With MACE-MPA-0 (machine-learned potential), we obtain for BaMo<sub>6</sub>S<sub>8</sub> in R-3 (biaxially strained by -1.5% in the (0001) plane, cell otherwise fixed) an energy relative to the unstrained cell of 2.779 meV/atom and a mean in-plane stress, positive in tension of -1.572 GPa.
Calculations on HfTaN<sub>2</sub> in P-6m2 (lattice fixed to that of HfMoN<sub>2</sub>) with GGA-PBEsol yield a density of states within about 0.2 eV of the Fermi level of 0.430 states/eV per atom and a mean Fermi velocity of 3.821 10⁵ m/s.
With vdW-DF-C09, we obtain for Hf2ZrSnO8 in P1 (+2.4% uniaxial strain along [001]) a volume of 12 Å³/atom.
With GGA-PBEsol, we obtain for HfMoNi in Imma a formation energy of -0.2 eV/atom.
Calculations on ordered Sn<sub>0.375</sub>Si<sub>0.125</sub>Ge<sub>0.5</sub> in Amm2 with PBE+SOC yield a density of states within about 0.2 eV of the Fermi level of 0.089 states/eV per atom.
Calculations on Nb<sub>2</sub>Al<sub>3</sub>Co<sub>3</sub> in P-4m2 with MACE-MPA-0 (machine-learned potential) (remark: without LO-TO splitting) yield a highest zone-center phonon of 371 cm-1.
Calculations on ordered Ge<sub>0.25</sub>Si<sub>0.75</sub>O<sub>2</sub> in Cmmm (biaxially strained by +0.5% in the (001) plane) with HSE06@PBE yield a calculated smallest direct gap of 5.862 eV.
With DFT-LDA, we obtain for BaSrCoNiO<sub>5</sub> in Pmmm (P = 8 GPa) a volume of 12 Å³/atom.
Calculations on NiCo2Si3 in P4/mmm (on the lattice of RuCo2Si3) with GGA-PBEsol yield a resistivity times mean free path, ρλ (along c) of 18.80 10⁻¹⁶ Ω m².
With BLYP, we obtain for a 2D slab of vanadium rhenium sulfide VReS4 (in-plane ε_xx = ε_yy = +2%) a calculated band gap of 0.7 eV.
With GGA-PBEsol, we obtain for In<sub>2</sub>GaPAs<sub>2</sub> in P-4m2 a lattice constant a of 4.145 Å, a lattice constant c of 17.70 Å, a density of 5.245 g/cm³, a mean distance to the nearest neighbour of 2.515 Å, a shortest distance from Ga to its first shell of neighbours of 2.424 Å and a longest distance from Ga to its first shell of neighbours of 2.476 Å.
With GGA-PBE, we obtain for W<sub>6</sub>ZnSiSe<sub>6</sub> in P-6 (P = 3 GPa) a lattice constant a of 8.050 Å, a lattice constant c of 4.583 Å, a density of 10.79 g/cm³, a mean distance to the nearest neighbour of 2.649 Å, a shortest distance from Zn to its first shell of neighbours of 2.987 Å and a longest distance from Zn to its first shell of neighbours of 3.253 Å.
Calculations on CuO in P42/mmc (+1% uniaxial strain along [110]) with PET-MAD-S 1.6 (machine-learned potential) yield a lowest optical phonon at the zone centre (negative if imaginary) of 169.8 cm⁻¹.
With GGA-PBE, we obtain for Ga<sub>3</sub>Al<sub>3</sub>P<sub>5</sub>As in Pmm2 (-0.5% uniaxial strain parallel to [100]) a calculated smallest direct gap of 1.490 eV.
With GGA-PBE, we obtain for PdPt<sub>3</sub>Si<sub>4</sub> in Amm2 a density of states within about 0.2 eV of the Fermi level of 0.143 states/eV per atom.
Calculations on ordered Zn<sub>0.25</sub>Cd<sub>0.75</sub>Te in P-43m with mBJ yield a hole mass (harmonic mean over directions) of 0.314 m_e.
With GGA-PBEsol, we obtain for CoPd3Cu2Sn6 in P-3m1 a lattice constant a of 4.050 Å, a lattice constant c of 15.77 Å, a density of 9.028 g/cm³, a mean distance to the nearest neighbour of 2.613 Å, a shortest distance from Co to its first shell of neighbours of 2.467 Å and a longest distance from Co to its first shell of neighbours of 2.598 Å.
With GGA-PBE, we obtain for Cu2CdHfO4 in C2/m (+1% biaxial strain in the (001) plane) an energy relative to the unstrained cell of 1.859 meV/atom and a mean in-plane stress, positive in tension of 2.047 GPa.
Calculations on KHg2 in Imma (-1.2% uniaxial strain along [100]) with PET-MAD-S 1.6 (machine-learned potential) yield a volume of 32 Å³/atom. Experiment gives unstrained KHg2 (Imma) a volume of 30.55 Å³/atom (diffraction).
With GGA-PBE, we obtain for rock-salt RbCl a calculated smallest direct gap of 4.836 eV. In the lab, it shows a band gap of 8.2 eV (NaCl type).
Calculations on NiCo2Si6 in P-3m1 (at 5 GPa) with GGA-PBE yield a volume of 13 Å³/atom.
With PET-OMat-S+D3(BJ) (machine-learned potential), we obtain for kappa-Al<sub>2</sub>O<sub>3</sub> (biaxially strained by +1% in the (001) plane) an energy relative to the unstrained cell of 2.564 meV/atom and a mean in-plane stress, positive in tension of 4.460 GPa.
With DFT-LDA, we obtain for AgTlAsCl in P3m1 (P = 2 GPa) a volume of 27 Å³/atom.
Calculations on Mo<sub>4</sub>InSe<sub>8</sub> in F-43m with HSEsol yield a calculated band gap of 0.0 eV.
With HSE, we obtain for Nd<sub>2</sub>NiO<sub>4</sub> in Fmmm a largest spin moment on one atom of 2.876 μB. In experiments on Nd2NiO4 (P42/ncm), the ordered moment is 3.2 μB (for Nd, at 1.5 K, by neutron diffraction, on a polycrystal).
With B3LYP, we obtain for LuNbO<sub>4</sub> in P-4m2 a calculated band gap of 3.3 eV.
With PBE+U, we obtain for SrV<sub>2</sub>B<sub>2</sub>O<sub>7</sub> in R32 a volume of 16 Å³/atom.
Calculations on ordered Sc<sub>0.375</sub>In<sub>0.125</sub>Al<sub>0.5</sub>N in R-3m (lattice fixed to that of Sc<sub>3</sub>GaAl<sub>4</sub>N<sub>8</sub>) with revTPSS yield a calculated smallest direct gap of 1.385 eV.
Calculations on cubic CdTe (biaxially strained by +1.5% in the (001) plane) with DFT-LDA yield a volume of 34 Å³/atom. When unstrained CdTe (F-43m) is measured, the volume is 34.01 Å³/atom (diffraction).
Calculations on Bi3InS3Se3 in R3m (+1% biaxial strain in the (001) plane) with PET-MAD-S 1.6+D3(BJ) (machine-learned potential) yield an energy relative to the unstrained cell of 1.472 meV/atom and a mean in-plane stress, positive in tension of 0.886 GPa.
Calculations on TaSbSe<sub>5</sub> in Pm (P = 2 GPa) with PBE+D3(BJ) yield a longest distance from Sb to its first shell of neighbours of 2.668 Å and a change in volume of -17.58 %.
With GGA-PBEsol, we obtain for TaInS<sub>2</sub> in P-6m2 (+0.5% uniaxial strain parallel to [1-100]) a mean transverse strain of -0.079 %.